Calculated properties

PET-OMat-S (machine-learned potential) predicts that BaSnTe2 [R-3m] has an E_form of -0.99 eV/atom.

r²SCAN+D3(BJ) predicts that As₄Se₃ [R3̄m] has an E_form of -0.06 eV/atom.

PET-OMat-S+D3(BJ) (machine-learned potential) gives LiTiRuBi [F4̄3m] a modulus of rigidity (Hill average) of 49.55 GPa, a Hill-averaged Young's modulus of 132.3 GPa, an elastic constant C11 of 180.8 GPa, an elastic constant C12 of 110.7 GPa, an elastic constant C44 of 62.46 GPa and a Poisson's ratio from the Hill-averaged bulk and shear moduli of 0.336.

rVV10 predicts that V₃GaC₂ [P6₃/mmc] has an E_form of -0.50 eV/atom.

GGA-PBEsol predicts that CaMg3Te4 [P-43m] has a bulk modulus K of 34 GPa.

AM05 predicts that AgCuF₆ [R3̄] (+2.4% biaxial strain in the (11-20) plane) (remark: doubtful: a missing or small moment may come from starting with too little spin, or none) has a max. atomic spin moment m_s of 0.000 Bohr magnetons.

HSE predicts that CaPdAg4 [F-43m] (+1% biaxial strain in the (111) plane, other dimensions held) has a theoretical band-gap energy of 0.00 eV.

HISS gives Heusler YAu₂In [Fm3̄m] (remark: doubtful) an average Fermi velocity of 10.07 10⁵ m/s.

GGA-PBEsol predicts that Ir₃Rh [Pm3̄m] has a lowest ω_opt(Γ) (< 0 if imaginary) of 144.4 cm⁻¹, an EPC constant λ of 0.402 and a mean free path l_e of conduction electrons at 300 K of 8.201 nm.

r²SCAN+D3(BJ)-ATM predicts that TlInSe₂O₆F₂ [Pm] has an atomic volume of 15.4 Å³/atom.

CHGNet 0.3.0+D3(BJ) (machine-learned potential) gives ZnN₆ [P2₁/c] (+1.5% biaxial strain in the (100) plane) an atomic volume of 12.9 Å³/atom.

r²SCAN predicts that BaAuSn [P6₃/mmc] (-0.75% biaxial strain in the (11-20) plane) has a lowest ω_opt(Γ) (< 0 if imaginary) of 38.34 cm⁻¹.

r²SCAN predicts that In3Ga2P4Sb [R3m] has an E_form of -0.30 eV/atom.

r²SCAN predicts that KInCl₃ [R3] has a theoretical smallest direct gap of 2.803 eV.

GGA-PBEsol gives RbCoSe2 [I-4m2] a bulk modulus K of 39 GPa.

WC predicts that AgTlTe [P4/nmm] (remark: doubtful: it includes the strain energy of another functional's geometry) has an E_form of -0.12 eV/atom. Experiment gives AgTlTe (Pnma) a formation enthalpy of -64 kJ/mol (at 298 K, by electromotive force measurements).